CaCu2Ga (R-3m) by PBEsol+D3(BJ) → atomic volume 17.6 Å³/atom
Zr5Ru4In (P4/mmm), uniaxial [100] strain of -2.4% by DFT-PBEsol → atomic volume 17.7 Å³/atom
ordered Ge0.125Si0.875 (P-4m2) by SevenNet-0 (machine-learned potential) → atomic volume 20.8 Å³/atom
Cu2SnTe3 (Cmc21), +2% biaxial strain parallel to (001) by MACE-MPA-0 (machine-learned potential) → atomic volume 30.3 Å³/atom
Li2Ti3VO8 (P4332) by DFT-PBEsol (remark: not the ground state) → atomic volume 10.2 Å³/atom
Mg3CdZn3O7 (R3m), +2.4% biaxial strain in the (0001) plane by MACE-MPA-0 (machine-learned potential) → atomic volume 13.3 Å³/atom
CdIn2SiO6 (R-3) by hybrid DFT (HSE06) → atomic volume 11.4 Å³/atom
trititanium aluminide (Ti3Al) (P63/mmc), +2.4% biaxial strain parallel to (10-10) by r2SCAN+D3(BJ)-ATM → atomic volume 16.8 Å³/atom; vs lab value: unstrained Ti3Al (P63/mmc): volume 16.72 Å³/atom (300 K, diffraction)
Mg3Hg3Se5Te (P3m1) by MACE-MPA-0 (machine-learned potential) → atomic volume 30.1 Å³/atom
NbSeS (P-3m1), P-3m1 ordered phase, 12% dissimilar pairs by rev-vdW-DF2 → atomic volume 20.2 Å³/atom
KLiCdSe2 (C2/m) by SevenNet-0 (machine-learned potential) → atomic volume 28.9 Å³/atom
ordered Si0.4Ge0.6 (R3m) by GFN1-xTB (tight binding) → atomic volume 23.4 Å³/atom
Zr2HfPdSi4 (Pm), uniaxial [100] strain of +2.4% by DFT (r2SCAN) → atomic volume 17.2 Å³/atom
Co4Cu3Ni (Immm) by SevenNet-l3i5 (machine-learned potential) → atomic volume 11.3 Å³/atom
MnCoAl2 (P4/mmm) by DFT-PBEsol → atomic volume 11.8 Å³/atom
Ga7N3As3Sb (Imm2), +1% uniaxial strain along [100] by DFT-PBEsol → atomic volume 17.9 Å³/atom
GaAl3P3As (Pm) by hybrid DFT (HSE06) → atomic volume 21.0 Å³/atom
BaMg2AgSi (I4mm), +1% biaxial strain parallel to (001) by PET-OMAD-S (machine-learned potential) → atomic volume 24.8 Å³/atom
Ag3PtCu2Al10 (Amm2) by DFT-PBEsol → atomic volume 15.3 Å³/atom
Y6WO12 (R-3), uniaxial [0001] strain of +2% by DFT (r2SCAN) → atomic volume 13.7 Å³/atom; vs lab value: unstrained Y6WO12 (R-3): volume 13.48 Å³/atom (diffraction)
PbSnS2 (P4/mmm) by revTPSS → atomic volume 25.5 Å³/atom
CdGeTeO6 (P312) by DFT-PBEsol → atomic volume 12.0 Å³/atom
Si2GeC3 (Cm) by DFT (r2SCAN) → atomic volume 10.9 Å³/atom
Ir6NiRu (Cmmm) by DFT (r2SCAN) → atomic volume 13.8 Å³/atom